First-principles data

DFT (r2SCAN) predicts that AlPt3Mg2 (space group P4/mmm) has a bulk modulus K of 152 GPa.
DFT (PBE) gives TlSc3B (space group Pm-3m) a total magnetic moment per atom of 0.00 μB per atom.
hybrid DFT (HSE06) predicts that SrLi2P4O12 (space group C2) has a theoretical smallest direct gap of 7.41 eV and a density of 2.69 g/cm³.
DFT (r2SCAN) predicts that TlGd3C (space group Pm-3m) has a total magnetic moment per atom of 0.00 μB per atom.
diffusion Monte Carlo on cohesion (with LDA's fixed nodes, against r2SCAN+rVV10) predicts that Ba2BeP2 (space group Ibam) has a ΔE_coh (DMC − DFT) of -0.36 eV/atom.
DFT (PBE) gives BaGe2 (space group P4332) a total magnetic moment per atom of 0.00 μB per atom.
DFT (PBE) predicts that VTa4B4 (space group C2/m) has a total magnetic moment per atom of 0.00 μB per atom.
DFT (r2SCAN) gives Mn2Th3N6 (space group I4/mmm) a max. atomic moment of 2.66 Bohr magnetons, a μ0M of 0.00 T, a magnitude of the spin polarization at the Fermi level of 0.0 % and an E(lowest non-FM order) − E(FM) of -309.8 meV per magnetic atom.
hybrid DFT (HSE06) predicts that HoOI (space group P4/nmm) (remark: 4f levels left out) has a theoretical smallest direct gap of 4.64 eV.
DFT (r2SCAN) predicts that Li2MgGeO4 (space group P2/c) has an E_form of -2.33 eV/atom.
hybrid DFT (HSE06) gives ordered Rb3Ta0.5Nb0.5Se4 (space group F-43m) a total magnetic moment per atom of 0.00 μB per atom.
DFT (r2SCAN) gives Pd2SeI2 (space group I41/amd) an average volume per atom of 34.8 Å3/atom.
DFT (r2SCAN) gives Ga2Ir2Cs (space group I4/mmm) an E_form of 0.07 eV/atom.
r2SCAN+rVV10 gives Bi4Te2O9Br2 (space group P4mm) an E_form of -1.26 eV/atom.
hybrid DFT (HSE06) predicts that BaSiOS2 (space group P21) has a theoretical band gap of 4.55 eV.
DFT (r2SCAN) predicts that RhAsS (space group Pmn21) has a bulk modulus K of 150 GPa.
DFT (r2SCAN) predicts that Al2MgGe2 (space group P-3m1) has a density of 3.78 g/cm³, an atomization energy per atom of 3.46 eV/atom and a density of states at the Fermi energy of 0.091 per eV per atom.
DD-r2SCANH with spin-orbit coupling gives CsICl2 (space group R-3m) a theoretical band gap of 4.42 eV.
DFT (r2SCAN) predicts that NpMnB4 (space group Pbam) has a total magnetic moment per atom of 0.00 μB per atom.
As measured, Rb2MnCl4 (I4/mmm) has a volume of 29.40 Å³/atom (diffraction). r2SCAN+U predicts that Rb2MnCl4 (dirubidium manganese tetrachloride) (space group I4/mmm) has an average volume per atom of 29.7 Å3/atom.
DFT (r2SCAN) gives Be5Ir4Fe3V4 (space group P-43m) a total magnetic moment per atom of 0.00 μB per atom.
Experiment gives TaC (phase not stated) a mean surface energy of 1.29 J/m² (1373 K). DFT (r2SCAN) predicts that a (100)-oriented cubic tantalum(IV) carbide surface has a surface energy γ of 1.68 J/m^2.
DFT (r2SCAN) predicts that Cu2NpSi2 (space group I4/mmm) has an average volume per atom of 15.9 Å3/atom.
DFT (r2SCAN) predicts that OsTa5Si3 (space group P63/mcm) has a max. atomic moment of 0.46 Bohr magnetons, a μ0M of 0.00 T, a magnitude of the spin polarization at the Fermi level of 0.0 % and an E(lowest non-FM order) − E(FM) of -2 meV per magnetic atom.